Simulation summary

When niobium arsenide (NbAs) (space group I4₁md) (+1.5% biaxial strain in the (100) plane) is calculated with PET-OMat-S (machine-learned potential), the atomic volume is 18.1 Å³/atom. As measured, unstrained NbAs (I41md) has a volume of 17.39 Å³/atom (diffraction).
When Hg₂Zn₂SSe₃ (space group Pm) is calculated with r²SCAN, the atomic volume is 25.2 Å³/atom.
When TiTa (space group P3̄m1) is calculated with PET-OMat-S (machine-learned potential), the atomic volume is 18.0 Å³/atom.
We ran PET-MAD-S 1.6 (machine-learned potential) on Cs₂AuAsCl₆ (space group Fm3̄m) and found that its atomic volume is 28.3 Å³/atom.
We ran GGA-PBEsol on WMoN₂ (space group Pmm2) and found that its atomic volume is 10.1 Å³/atom.
We ran r²SCAN on Ba₂ZrTiO₆ (space group Fm3̄m) (at 10 GPa) and found that its atomic volume is 13.1 Å³/atom.
When Zn₂GaIn₃O₈ (space group R3̄m) (-2.4% biaxial strain in the (0001) plane) is calculated with PET-OMat-S (machine-learned potential), the atomic volume is 12.3 Å³/atom.
We ran GGA-PBE on Fe₃Co (space group Cmmm) (-3% uniaxial strain along [010]) and found that its atomic volume is 11.4 Å³/atom.
We ran rev-vdW-DF2 on SnGe₅ (space group Imm2) (+1.6% biaxial strain in the (100) plane) and found that its atomic volume is 26.8 Å³/atom.
We ran SevenNet-l3i5 (machine-learned potential) on FeSi-type RuSi (space group P213) and found that its atomic volume is 13.4 Å³/atom.
We ran GFN1-xTB (tight binding) on GeSi3 (space group R3) and found that its atomic volume is 22.6 Å³/atom.
When silicon carbide (SiC) (space group R3̄m) is calculated with GGA-PBE, the atomic volume is 11.1 Å³/atom. Measurements on SiC (27-layer polytype, R3m) find a volume of 10.34 Å³/atom (diffraction).
We ran r²SCAN+rVV10 on Re₂O₄Cl₅ (space group P1) (+1.5% biaxial strain in the (001) plane) and found that its atomic volume is 21.7 Å³/atom. When unstrained Re2O4Cl5 (P1) is measured, the volume is 22.82 Å³/atom (diffraction).
When Al₂PAs (space group R3m) (-0.5% uniaxial strain along [1-100]) is calculated with r²SCAN+D3(BJ), the atomic volume is 21.3 Å³/atom.
When Cu3Al5 (space group Pm) is calculated with GGA-PBE, the atomic volume is 14.5 Å³/atom.
We ran PBE+D3(BJ) on AuBiCl₄ (space group C2/m) and found that its atomic volume is 28.8 Å³/atom.
When rock-salt SnSe (space group Fm-3m) is calculated with r²SCAN, the atomic volume is 27.2 Å³/atom. In experiments on it, the volume is 27.27 Å³/atom (diffraction).
We ran GGA-PBE on CuGaSTe (space group I2₁2₁2₁) (-1.6% biaxial strain in the (010) plane) and found that its atomic volume is 23.2 Å³/atom.
We ran SevenNet-l3i5 (machine-learned potential) on Ti₃AlO₆ (space group R3) and found that its atomic volume is 10.1 Å³/atom.
We ran r²SCAN on PbSrZr2O6 (space group I-42m) and found that its atomic volume is 14.0 Å³/atom.
When NiZnInAs (space group P3m1) is calculated with SevenNet-0 (machine-learned potential), the atomic volume is 17.9 Å³/atom.
We ran GGA-PBE on iron platinum (FePt) (space group Pm3̄m) (remark: not the ground state) and found that its atomic volume is 14.3 Å³/atom. Experimentally, FePt (P4/mmm) has a volume of 13.70 Å³/atom (diffraction).
We ran PBE+D3(BJ) on In₃Ga₂PAs₄ (space group R3m) and found that its atomic volume is 26.0 Å³/atom.
We ran PET-OMAD-S (machine-learned potential) on zirconium orthosilicate (ZrSiO₄) (space group Cmmm) and found that its atomic volume is 10.3 Å³/atom. Experiment gives ZrSiO4 (I41/amd) a volume of 10.99 Å³/atom (diffraction).
We ran r²SCAN on Hf₂N₂O (space group C2/c) (-1% biaxial strain in the (001) plane) and found that its atomic volume is 12.2 Å³/atom.
When Co2PdNi2 (space group R-3m) (at 5 GPa) is calculated with GGA-PBEsol, the atomic volume is 11.2 Å³/atom.
When TlInV₂O₆ (space group R3̄) (R-3 order with 100% unlike pairs) is calculated with PET-OMat-S (machine-learned potential), the atomic volume is 25.4 Å³/atom.
We ran GGA-PBE on RuCoPdSi₆ (space group I4mm) (+3.6% biaxial strain in the (110) plane) and found that its atomic volume is 15.1 Å³/atom.
When SnSb₂O₆ (space group R3) (R3 order with 35% unlike pairs) is calculated with r²SCAN, the atomic volume is 16.0 Å³/atom.
We ran PET-OMAD-S+D3(BJ) (machine-learned potential) on Ga2AlB3N6 (space group P-6) and found that its atomic volume is 11.8 Å³/atom.
When Zn₄Se₃Te (space group P3m1) is calculated with GGA-PBEsol, the atomic volume is 23.7 Å³/atom.
We ran rigid-ion Morse (force field) on MgZnO₂ (space group R3̄m) (+1.5% uniaxial strain along [11-20]) and found that its atomic volume is 9.4 Å³/atom.